- ordered In0.2Al0.8As0.4Sb0.6 (R3m, rhombohedral), S atom occupying an As lattice site (S_As) (site 1 of 2), x_S = 12.5%: r²SCAN0 calculated largest gap near EF 0.262 eV, calculated energy of the lowest unoccupied state relative to the highest occupied state 0.000 eV
- Ga4Al4Te3Se5 (P3m1): HISS calculated largest gap near EF 1.476 eV, calculated energy of the lowest unoccupied state relative to the highest occupied state 1.476 eV
- ordered InCl0.25I0.75 (Cmmm, orthorhombic), neutral In vacancy (V_In) (next to 2 Cl and 4 I), cell size N_atoms = 32: HSE06 (remark: doubtful: the cell's symmetry or starting geometry may have kept it from a lower structure) calculated largest gap near EF 1.714 eV, calculated energy of the lowest unoccupied state relative to the highest occupied state 0.000 eV
- Pt2HfSe3Te3 (Cm, monoclinic), S atom occupying a Te lattice site (S_Te) (site 3 of 3), substitution level 1/12: B3PW91 (remark: doubtful: the cells may differ in a second way, such as a distortion that only some of them made, so their differences needn't come from the stated change) calculated largest gap near EF 0.913 eV, calculated energy of the lowest unoccupied state relative to the highest occupied state 0.913 eV
- ordered Mg0.75Hg0.25Se (Pmn2_1, orthorhombic): B1WC calculated largest gap near EF 2.477 eV, calculated energy of the lowest unoccupied state relative to the highest occupied state 2.477 eV
- Hf5S8Se2 (P3m1), neutral Se vacancy (site 2 of 2), 45-atom cell: HSE06+D3(BJ) (remark: doubtful: the k-mesh, or the interpolation on it, may be too coarse) calculated largest gap near EF 0.875 eV, total spin magnetic moment of the cell 0.497 Bohr magnetons, largest atomic spin magnetic moment 0.075 Bohr magnetons; vs measured: undoped HfS1.6Se0.4 (alloy, P-3m1): band gap = 1.73 eV (300 K, optical absorption edge)
- 1T-tin(IV) selenide, Si atom occupying a Sn lattice site (Si_Sn), substitution level 1/9: r²SCAN50 calculated largest gap near EF 3.281 eV, calculated energy of the lowest unoccupied state relative to the highest occupied state 3.281 eV; vs measured: undoped SnSe2 (P-3m1): band gap = 1.2 eV (300 K, optical absorption)
- InSc2N3 (P2/m, monoclinic): LDA calculated largest gap near EF 0.715 eV, calculated energy of the lowest unoccupied state relative to the highest occupied state 0.715 eV
- MgZn5S4Se2 (P3m1), neutral S vacancy (site 2 of 4), 36-atom cell: HSE06 calculated largest gap near EF 2.561 eV, calculated energy of the lowest unoccupied state relative to the highest occupied state 2.561 eV
- Y2Sc2GaN5 (R3m), Zr substituting for Sc (site 2 of 2), 1 in 6: r²SCAN+rVV10 calculated largest gap near EF 0.640 eV, calculated energy of the lowest unoccupied state relative to the highest occupied state 0.000 eV
- InSbSe, two-dimensional (2D) nanosheet: HSEsol calculated largest gap near EF 1.937 eV, calculated energy of the lowest unoccupied state relative to the highest occupied state 1.937 eV
- Cd2GeAs4 (Pnma, orthorhombic), Li atom occupying a Cd lattice site (Li_Cd), substitution level 1/8: r²SCAN (remark: doubtful: the k-points may have missed a band edge, or a crossing of bands) calculated largest gap near EF 0.500 eV
- CsAgSnCl6 (P312), neutral Cu interstitial, 27-atom cell: HSE06 calculated largest gap near EF 1.466 eV, calculated energy of the lowest unoccupied state relative to the highest occupied state 1.258 eV, total spin magnetic moment of the cell 1 Bohr magnetons, largest atomic spin magnetic moment 0.273 Bohr magnetons
- hexagonal perovskite Nb4Ba5O15: HSE06 calculated largest gap near EF 4.153 eV, calculated energy of the lowest unoccupied state relative to the highest occupied state 4.153 eV; vs measured: band gap = 3.8 eV
- SiN2 (Pa-3, cubic): HSE06 calculated largest gap near EF 6.910 eV, calculated energy of the lowest unoccupied state relative to the highest occupied state 6.910 eV
- Na6CoSe4 (P63mc), neutral Na vacancy (16-fold site), 44-atom cell: CAM-B3LYP calculated largest gap near EF 3.012 eV, calculated energy of the lowest unoccupied state relative to the highest occupied state 0.859 eV, total spin magnetic moment of the cell 11 Bohr magnetons, largest atomic spin magnetic moment 2.559 Bohr magnetons
- BiBaSe3 (P-1, triclinic): LDA calculated largest gap near EF 0.958 eV, calculated energy of the lowest unoccupied state relative to the highest occupied state 0.958 eV; vs measured: BiBaSe3 (orthorhombic BiBaSe3 type, P212121): band gap = 0.9 eV (powder, 300 K, diffuse reflectance)
- MgCd2ZnSe4 (P-42m), neutral Zn-on-Cd antisite, 32-atom cell: HSE06 calculated largest gap near EF 2.102 eV, calculated energy of the lowest unoccupied state relative to the highest occupied state 2.102 eV
- PbLi2K2O4 (C2/m, monoclinic), neutral interstitial K (K_i), cell size N_atoms = 27: PBEsol calculated largest gap near EF 1.506 eV, calculated energy of the lowest unoccupied state relative to the highest occupied state 0.000 eV
- BiLa3O6 (R-3, rhombohedral): DD-r²SCANH calculated largest gap near EF 4.558 eV, calculated energy of the lowest unoccupied state relative to the highest occupied state 4.558 eV
- orthorhombic germanium monoselenide: DD-PBE0 calculated largest gap near EF 1.212 eV, calculated energy of the lowest unoccupied state relative to the highest occupied state 1.212 eV; vs measured: band gap = 1.0 eV (single crystal, optical absorption)
- ordered In0.5Al0.5P0.5As0.5 (Pmm2, orthorhombic), neutral Al vacancy (V_Al) (next to 4 As), cell size N_atoms = 32: PBEsol calculated largest gap near EF 0.763 eV, calculated energy of the lowest unoccupied state relative to the highest occupied state 0.000 eV
- Cu3K2CsSb2 (R-3m, rhombohedral): r²SCAN+D3(BJ) calculated largest gap near EF 1.226 eV, calculated energy of the lowest unoccupied state relative to the highest occupied state 1.226 eV
- chalcopyrite cadmium silicon arsenide (I-42d, tetragonal), Sr atom occupying a Cd lattice site (Sr_Cd), substitution level 1/8: HSEsol calculated largest gap near EF 1.280 eV, calculated energy of the lowest unoccupied state relative to the highest occupied state 1.280 eV; vs measured: undoped CdSiAs2 (I-42d): band gap = 1.52 eV
- alpha-beryllia, Ni atom occupying a Be lattice site (Ni_Be), substitution level 1/36: DD-r²SCANH (remark: doubtful: the run may have ended in a false, metastable or unconverged electronic or spin state) calculated largest gap near EF 3.602 eV, calculated energy of the lowest unoccupied state relative to the highest occupied state 3.602 eV; vs measured: undoped BeO (P63mc): band gap = 10.4 eV
- Zn3Mg3S4Se2 (P3m1, trigonal): r²SCAN+D3(BJ) calculated largest gap near EF 2.645 eV, calculated energy of the lowest unoccupied state relative to the highest occupied state 2.645 eV
- LaKGeSe4 (P2_1, monoclinic), neutral Se vacancy (V_Se) (site 1 of 4), cell size N_atoms = 28: rev-vdW-DF2 calculated largest gap near EF 1.618 eV, calculated energy of the lowest unoccupied state relative to the highest occupied state 1.618 eV
- NaH4AsO5 (P2_1/m, monoclinic), Mo atom occupying an As lattice site (Mo_As), substitution level 1/4: HSE06 calculated largest gap near EF 2.935 eV, calculated energy of the lowest unoccupied state relative to the highest occupied state 2.935 eV, total spin magnetic moment of the cell 1 Bohr magnetons, largest atomic spin magnetic moment 0.488 Bohr magnetons
- Ga4BP5 (I-4m2, tetragonal), Sb atom occupying a P lattice site (Sb_P) (site 2 of 3), substitution level 1/25: r²SCAN0 calculated largest gap near EF 2.063 eV, calculated energy of the lowest unoccupied state relative to the highest occupied state 2.063 eV
- BiYK2S4 (P2/m, monoclinic), neutral K vacancy (V_K) (site 2 of 2), cell size N_atoms = 32: r²SCAN calculated largest gap near EF 2.447 eV, calculated energy of the lowest unoccupied state relative to the highest occupied state 0.000 eV
- orthorhombic MgSiN2 (Pna21), Ir substituting for Si, 1 in 8: HSE06 calculated largest gap near EF 1.586 eV, calculated energy of the lowest unoccupied state relative to the highest occupied state 1.586 eV, total spin magnetic moment of the cell 1 Bohr magnetons, largest atomic spin magnetic moment 0.407 Bohr magnetons; vs measured: undoped MgSiN2 (wurtzite-type superstructure, orthorhombic, Pna21): band gap = 5.6 eV (powder, X-ray absorption and emission spectroscopy)
- SnGeSi (I-4m2), As substituting for Ge, 1 in 10: HSE06 calculated largest gap near EF 0.384 eV, calculated energy of the lowest unoccupied state relative to the highest occupied state 0.000 eV